First-principles data

PBEsol predicts that CuIn2 (space group Fm-3m) (in the unit cell of AuIn2) has a lowest optical phonon frequency at Γ (imaginary shown as negative) of 95.06 cm^-1. Tersoff (force field) predicts that a sheet of BN (-1.2% uniaxial strain along a shortest lattice vector) has a lowest optical phonon frequency at Γ (imaginary shown as negative) of 879.1 cm^-1. PBEsol gives SnGeSi2O8 (space group Immm) (at 3 GPa) a lowest optical phonon frequency at Γ (imaginary shown as negative) of 131.1 cm^-1, an ε∞ (isotropic average) of 3.955 and a directionally averaged long-wavelength refractive index of 1.989. PET-MAD-S 1.6 (machine-learned potential) gives Na3As-type Na3Sb a lowest optical phonon frequency at Γ (imaginary shown as negative) of 41.25 cm^-1. SevenNet-0 (machine-learned potential) gives MgAg (space group P3m1) a lowest optical phonon frequency at Γ (imaginary shown as negative) of 19.31 cm^-1. rev-vdW-DF2 predicts that SrN2 (space group I4/mmm) (in the unit cell of CaN2) has a lowest optical phonon frequency at Γ (imaginary shown as negative) of 343.5 cm^-1. AM05 predicts that SnGeSi6 (space group R3m) has a lowest optical phonon frequency at Γ (imaginary shown as negative) of 81.27 cm^-1. vdW-DF-cx gives WO3 (space group Pm-3m) (-3% uniaxial strain along [001]) a lowest optical phonon frequency at Γ (imaginary shown as negative) of -311.5 cm^-1. As measured, unstrained MgO (Fm-3m) has a refractive index of 1.735 (at 589 nm). As measured, unstrained MgO (NaCl type, Fm-3m) has an electronic permittivity of 3. PBE gives rock-salt MgO ((111)-plane biaxial strain: +4.5%, cell clamped out of plane) a lowest optical phonon frequency at Γ (imaginary shown as negative) of 282.5 cm^-1, an ε∞ (isotropic average) of 3.377, a directionally averaged long-wavelength refractive index of 1.838 and a birefringence (ne − no) of -0.019. In the lab, ZnS (phase not stated) shows an electronic permittivity of 5.2 (optical dielectric constant). In the lab, ZnS (wurtzite, P63mc) shows a size of the birefringence of 0.004 (single crystal, at 1400 nm). In the lab, ZnS (zincblende, F-43m) shows a refractive index of 2.36 (single crystal, n0). PBEsol predicts that 4H-ZnS has a lowest optical phonon frequency at Γ (imaginary shown as negative) of 52.21 cm^-1, an ε∞ (isotropic average) of 6.029, a directionally averaged long-wavelength refractive index of 2.455 and a birefringence (ne − no) of 0.013. SevenNet-0 (machine-learned potential) gives YCrO3 (space group R3c) a lowest optical phonon frequency at Γ (imaginary shown as negative) of 114.3 cm^-1. PET-MAD-S 1.6 (machine-learned potential) gives ordered SnSi2.5Ge2.5C (space group R3m) a lowest optical phonon frequency at Γ (imaginary shown as negative) of 38.93 cm^-1. MACE-MPA-0 (machine-learned potential) predicts that Pb2CuIn (space group P4/mmm) has a lowest optical phonon frequency at Γ (imaginary shown as negative) of -43.72 cm^-1. PBE predicts that Sn (space group P6_3/mmc) has a lowest optical phonon frequency at Γ (imaginary shown as negative) of 26.80 cm^-1. PET-OMAD-S (machine-learned potential) gives half-Heusler YNiBi (space group F-43m) a lowest optical phonon frequency at Γ (imaginary shown as negative) of 148.0 cm^-1. AM05 gives MoSiAs (space group P4/nmm) a lowest optical phonon frequency at Γ (imaginary shown as negative) of 130.2 cm^-1. PET-OMat-S+D3(BJ) (machine-learned potential) predicts that CuInF4 (space group C2/m) ((001) in-plane biaxial strain of -0.8%) has a lowest optical phonon frequency at Γ (imaginary shown as negative) of -28.88 cm^-1. MACE-MPA-0 (machine-learned potential) predicts that CrRe2O9 (space group P4/mmm) has a lowest optical phonon frequency at Γ (imaginary shown as negative) of -205.7 cm^-1. PBEsol gives Ge2Si (space group Imm2) a lowest optical phonon frequency at Γ (imaginary shown as negative) of 83.27 cm^-1. PBEsol gives ordered InP0.5As0.5 (space group P-4m2) ((001) in-plane biaxial strain of +0.75%) a lowest optical phonon frequency at Γ (imaginary shown as negative) of 56.71 cm^-1. PBEsol gives CdHgS2 (space group P-4m2) (+1% uniaxial strain along [110]) a lowest optical phonon frequency at Γ (imaginary shown as negative) of 34.28 cm^-1. MACE-MPA-0 (machine-learned potential) gives MnFe2Co (space group Immm) a lowest optical phonon frequency at Γ (imaginary shown as negative) of 132.4 cm^-1. PET-MAD-S 1.6 (machine-learned potential) gives SnBiF (space group P-6m2) a lowest optical phonon frequency at Γ (imaginary shown as negative) of -113.4 cm^-1. PET-OMat-S (machine-learned potential) predicts that Cr2Cu2C (space group P4/mmm) (remark: not the ground state) has a lowest optical phonon frequency at Γ (imaginary shown as negative) of 49.60 cm^-1. PET-MAD-S 1.6 (machine-learned potential) predicts that D022 NbAl3 has a lowest optical phonon frequency at Γ (imaginary shown as negative) of 182.5 cm^-1. PBE gives wurtzite ZnO (space group P6_3mc) (under 5 GPa pressure) a lowest optical phonon frequency at Γ (imaginary shown as negative) of 91.24 cm^-1. PET-OMat-S (machine-learned potential) gives Pd2Co3Si10 (space group R-3m) a lowest optical phonon frequency at Γ (imaginary shown as negative) of 44.38 cm^-1. PBEsol gives InVO4 (space group I4_1/a) a lowest optical phonon frequency at Γ (imaginary shown as negative) of 128.7 cm^-1, an ε∞ (isotropic average) of 5.956 and a directionally averaged long-wavelength refractive index of 2.441. GFN1-xTB (tight binding) gives B4PAs2Sb (space group Pmm2) a lowest optical phonon frequency at Γ (imaginary shown as negative) of 116.8 cm^-1. GFN1-xTB (tight binding) gives ordered AlAs0.75Sb0.25 (space group R3m) (under 2 GPa pressure) a lowest optical phonon frequency at Γ (imaginary shown as negative) of -34.18 cm^-1. PBEsol predicts that CdHgZnTe3 (space group P3m1) (-3.6% biaxial strain in the (0001) plane) has a lowest optical phonon frequency at Γ (imaginary shown as negative) of 21.32 cm^-1. LDA gives an atomically thin sheet of ordered AlSe0.5S0.5 (both in-plane lattice constants changed by +2%) a lowest optical phonon frequency at Γ (imaginary shown as negative) of 71.63 cm^-1.